Simulation summary

Task: estimate the HISS result for the (11-20) surface of Mg2Cd3S5 (R-3m) (7.5 Å film).
Answer: calculated band gap 2.09 eV

In experiments on bulk MgTe (phase not stated), the band gap is 3.5 eV (approximate value).
Task: estimate the HSE12 result for a nanosheet of magnesium telluride (MgTe) (R-3m) (N = 4 layers).
Answer: calculated band gap 3.27 eV

In the lab, SrZnO2 (Pnma) shows a band gap of 3.95 eV (nanostructure, optical absorption edge).
Q: What does r2SCAN give for SrZnO2 (P3121)?
A: The calculated band gap is 2.74 eV.

Q: What does HSE12s give for a (10-10) slab of AlCu3Nb2 (P63/mmc) (film thickness 12.8 Å)?
A: The calculated band gap is 0.00 eV.

Q: What does HSE06 give for a (110) slab of BiLaO2Se (P21/m) (film thickness 10.3 Å)?
A: The calculated band gap is 2.85 eV.

Q: What does HISS give for a film, in (001) orientation, of Pt4YGe (slab thickness of about 14 Å, indexed in the ordered cell, Y atoms nearest the surface replaced with Sc)?
A: The calculated band gap is 0.00 eV.

Task: estimate the TPSS result for InCsBr3 (P-1).
Answer: calculated band gap 2.94 eV

Q: What does HSE06 give for Ga3Ba (P63/mmc)?
A: The calculated band gap is 0.00 eV.

Q: What does HSE06 give for a (11-20) slab of InTi4SiC2 (P-6m2) (film thickness 6.1 Å)?
A: The calculated band gap is 0.00 eV.

Q: What does PBEsol+DMFT give for Mo4V6TiHf3 (Cm)?
A: The calculated band gap is 0.00 eV.

Q: What does HSE03 give for Ag3Pt (Pm-3m)?
A: The calculated band gap is 0.00 eV.

Task: estimate the HISS result for a (110) slab of Ni7Pt3 (Pmm2) (film thickness 4.2 Å).
Answer: calculated band gap 0.00 eV

Q: What does evGW@r2SCAN give for Ga4P3Bi (P-43m)?
A: The calculated band gap is 0.74 eV.

Q: What does rev-vdW-DF2 give for SnVSe4 (P2/m)?
A: The calculated band gap is 0.00 eV.

Q: What does r2SCAN+D3(BJ)-ATM give for SrCuInS3 (P21/m)?
A: The calculated band gap is 1.07 eV.

Q: What does PBEsol give for Na2ScSbSe3S (Pm)?
A: The calculated band gap is 1.30 eV.

Q: What does HSE06 give for a film, in (11-20) orientation, of CoAuIn2Sb2 (slab thickness of about 9 Å, indexed in the ordered cell, In atoms nearest the surface replaced with Ag)?
A: The calculated band gap is 0.00 eV.

Q: What does HSE06 give for the (11-20) surface of RbKZn2P2 (P-3m1) (8.1 Å film)?
A: The calculated band gap is 2.00 eV.

Q: What does HSEsol give for a (110) slab of Cu5Mg (C2/m) (film thickness 10.0 Å)?
A: The calculated band gap is 0.00 eV.

Experiment gives bulk NbSn2 (Fddd) a band gap of 0 eV (a metal, no gap).
Q: What does optPBE-vdW give for the (101) surface of NbSn2 (I4/mcm) (4.3 Å film)?
A: The calculated band gap is 0.00 eV.

Q: What does PBEsol give for Co2WVGe2 (Pmn21)?
A: The calculated band gap is 0.00 eV.

Task: estimate the r2SCAN result for a (010) slab of MoCaBa2O6 (C2/m) (film thickness 11.7 Å).
Answer: calculated band gap 2.42 eV

Experiment gives bulk AlSb (F-43m) a band gap of 1.58 eV (indirect).
Q: What does HSE06 give for a (010) slab of aluminium antimonide (AlSb) (Cm) (film thickness 8.0 Å)?
A: The calculated band gap is 0.00 eV.

Q: What does r2SCAN+SOC give for a (010) slab of PbInBa2P (P21/m) (film thickness 4.7 Å)?
A: The calculated band gap is 0.50 eV.